Simulation summary

Formula, Space group, System, experiment, Theory, Remark, Result
Ca2MgPt4Si3, P-4m2, -, -, r²SCAN, -, density of states within about 0.4 eV of the Fermi energy 0.485 states/eV per atom
cubic Ag3Pt(311) surface, "Pm-3m, #221", 6.0 Å thick layer, -, HSE03, -, density of states within about 0.2 eV of the Fermi energy 0.251 states/eV per atom
Pb4SnSe4Te, Cm, -, -, PET-OMat-S (machine-learned potential), -, lowest zone-center optical phonon frequency (negative if imaginary) 21.01 cm-1
orthorhombic Al3NbTa2W6, "Immm, #71", -, -, vdW-DF2, -, density of states within about 0.4 eV of the Fermi energy 0.901 states/eV per atom
monoclinic ordered Mg0.5Hg0.5Se(010) surface, "Cm, #8", 6.4 Å thick layer, -, HSE06, -, calculated minimum vertical band gap 2.403 eV
trigonal CrMo2N4Ru(11-20) surface, "P3m1, #156", 5.6 Å thick layer, -, LDA, -, WF 4.54 eV
monoclinic FeAsO4, P21/c, "Co substituting for Fe, 1 in 8", -, HSEsol, not the ground state, calculated largest E_g near the Fermi energy 2.967 eV; calculated gap between the highest occupied and lowest unoccupied levels 2.967 eV; net spin magnetisation per cell 39 μB; maximum local spin moment 4.084 μB
trigonal BaH3N3Sr5, "P31m, #157", -, -, PET-OMAD-S (machine-learned potential), -, transverse wave speed c_T in a polycrystalline solid 2.294 km/s; Debye temperature from elastic wave velocities 281.0 K
Ga2Al2P3Sb, C2, "neutral Sb-on-Al antisite, 32-atom cell", -, vdW-DF2, -, calculated largest E_g near the Fermi energy 0.206 eV; calculated gap between the highest occupied and lowest unoccupied levels 0.107 eV
Li2ZnGeO4, Pmn21, -, -, r2SCAN+rVV10, -, CBM effective mass 0.39 m_e
orthorhombic AgRb2Se4V(100) surface, "Fddd, #70", 4.4 Å thick layer, -, r²SCAN, -, mean nearest-neighbor separation 2.663 angstrom; slab thickness between the outermost nuclei 4.553 angstrom; minimum interatomic distance 2.291 angstrom
tetragonal rubidium hexabromotellurate(IV) (Rb2TeBr6), "I4/m, #87", -, "Rb2TeBr6 (Fm-3m): optical gap 2.07 eV (powder, UV-visible absorption edge)", r²SCAN, -, calculated largest E_g near the Fermi energy 2.269 eV; calculated gap between the highest occupied and lowest unoccupied levels 2.269 eV